Simulation summary

compound & symmetry & system & functional & remark & result & expt. \\
\hline
Ca$_2$CuGa$_3$Al$_4$ & P-4m2, No. 115 & - & PET-OMat-S (machine-learned potential) & - & formation energy per atom -0.31 eV/atom & - \\
Sr$_3$ZrFeRuO$_9$ & P3m1, No. 156 & - & DFT-r2SCAN & - & crystallographic density D$_x$ 5.915 g/cc & - \\
Pb$_5$SnZnSe$_7$ & R3m, No. 160 & under 1.5 GPa pressure & vdW-DF-C09 & - & mean atomic volume 26.5 A^3/atom & - \\
C$_6$H$_{21}$GaN$_3$P & Cc, No. 9 & - & r²SCAN+D3(BJ) & - & electron effective mass 1.00 m_0 & - \\
CsCl-type CoGa & - & - & PBEsol+DMFT & - & largest lasting magnetic moment of any d shell in the paramagnetic regime 0.213 μ_B; largest equal-time local magnetic moment of any d shell 1.371 μ_B; m*/m$_{band}$ 1.490 & - \\
CaCoS2O8 & C2/m & - & PBEsol+U & - & highest spin magnetic moment among all atomic sites 2.726 μ_B & - \\
Nb2MnAu9 & P4/mmm & - & r²SCAN+SOC & - & magnetic moment per atom 0.39 μB/atom & - \\
C$_{36}$H$_{22}$Br$_3$N$_{10}$ & P-1, No. 2 & - & DFT (LDA) & - & magnetic moment per atom 0.01 μB/atom & - \\
BaCu$_4$As$_2$ & R-3m, No. 166 & (0001)-plane biaxial strain: +1.6%, cell clamped out of plane & DFT-r2SCAN & doubtful & E$_{strain}$ 5.479 meV/atom & - \\
LaRuMnSi$_2$ & I-4m2, No. 119 & - & PET-OMat-S (machine-learned potential) & - & K$_0$ 115 GPa & - \\
BaTaO$_2$ & C2/m, No. 12 & - & DFT-HSE06 & doubtful: it includes the strain energy of another functional's geometry & formation energy per atom -1.76 eV/atom & - \\
STO (SrTiO$_3$) & R-3c, No. 167 & - & DFT-r2SCAN & - & formation energy per atom -3.46 eV/atom & SrTiO3 (perovskite, Pm-3m): formation enthalpy -1653 kJ/mol, or -3.427 eV/atom (galvanic cell measurements) \\
NdIrSb & I4$_1$md, No. 109 & under 3 GPa pressure & DFT-HSE06 & - & magnetic moment per atom 1.05 μB/atom & - \\
Ta2Co & I4/mcm & +1.6% uniaxial strain along [001], other dimensions held & DFT-r2SCAN & - & mean NN distance 2.579 Å; minimum first-shell coordination distance d$_{min}$ of Ta 2.606 Å; distance from tantalum to the furthest atom in its first coordination sphere 3.225 Å & - \\
wolframite indium niobate & - & uniaxial [010] strain of +0.5% & DFT-PBEsol & - & 50th-percentile optical transition energy 6.563 eV; E$_{strain}$ 0.106 meV/atom; applied uniaxial stress (σ > 0 for tension) 0.740 GPa & - \\
CSe2 & Cmce & - & DFT (LDA) & - & directional harmonic mean hole mass ⟨1/m$_h$*⟩⁻¹ 0.456 m_0 & - \\